| Formula | observed | Method | Remark | top zone-centre optical mode [cm⁻¹] |
|---|---|---|---|---|
| WZ indium(III) phosphide | InP (F-43m): highest zone-centre phonon 304 cm⁻¹ (at room temperature, by Raman scattering, on a single crystal) | PET-OMAD-S (machine-learned potential) | without LO-TO splitting | 320 |